DFT (r2SCAN) predicts that the (001) face of HfSnO₄ (space group P2₁/c) (5.3 Å film) has an average nearest-neighbor distance of 1.969 angstrom, a distance between the top and bottom atomic planes of the slab of 4.261 angstrom and a shortest nearest-neighbor distance of 1.938 angstrom.
DFT (LDA) predicts that the (110) face of rutile TiO₂ (space group P4₂/mnm) (12.9 Å film) has an ionisation energy of 7.7 eV. In the lab, it shows an ionisation energy of 8.2 eV ((110) face).
PBE+D3(BJ) predicts that the (001) surface of Na2CdSnS4 (space group I-42m) (9.9 Å film) has an ionisation energy of 6.1 eV.
DFT (PBEsol) predicts that bcc Fe (space group Im-3m) has a volume of 11 Å³ per atom. When it is measured, the volume is 11.73 Å³/atom (diffraction).
DFT (PBEsol) gives the (001) face of cubic TiC (10.7 Å film) a near-Fermi-level density of states (DOS, window half-width ≈ 0.2 eV) of 0.163 states/eV per atom.
DFT (r2SCAN) predicts that TaNb2CN2 (space group Immm) has a near-Fermi-level density of states (DOS, window half-width ≈ 0.4 eV) of 0.407 states/eV per atom.
r²SCAN+rVV10 gives Fe₅Co₂Pd₃ (space group P4/mmm) a net magnetization of 2.0 μB/atom.
DFT (r2SCAN) gives the (110) face of K₂MgMnF₆ (space group C2/m) (12.4 Å film) an electron affinity (EA) of 0.9 eV.
DFT (PBE) gives a neutral Al vacancy in Ag3Cu3AlSn (space group Pm) (32-atom cell) a near-Fermi-level density of states (DOS, window half-width ≈ 0.4 eV) of 0.307 states/eV per atom.
optB88-vdW gives a freestanding sheet of BiI3-type FeCl₃ (1 layer) (remark: not the ground state) an energy of cleavage of 0.3 J/m2.
DFT (PBE) predicts that In_Sn in Sn₂TiGeSe₈ (space group P-4) (1 in 4) has a total spin moment per cell of 0.954 μ_B and a largest single-site spin moment (m_max) of 0.083 μ_B.
MACE-MPA-0 (machine-learned potential) predicts that CoVP₂ (space group P6₃/mmc) has a volume of 12 Å³ per atom.
DFT (PBE) gives B35 FeGe a theoretical electronic band gap of 0.0 eV. In experiments on FeGe (P6/mmm), the band gap is 0 eV (hexagonal kagome (CoSn type), metallic, no gap).
SCAN gives ordered In₀.₈Al₀.₂As₀.₄P₀.₄Sb₀.₂ (space group C2) (remark: doubtful: it includes the strain energy of another functional's geometry) an E_form of -0.4 eV atom⁻¹.
PET-OMat-S+D3(BJ) (machine-learned potential) predicts that BiSbSe3 (space group R3m) has a stiffness matrix element C44 of 22.14 GPa and a ν (Hill average) of 0.288.
rev-vdW-DF2 predicts that the (010) face of Ta₂O₅ (space group Pmmn) (19.5 Å film) has an ionisation energy of 5.8 eV.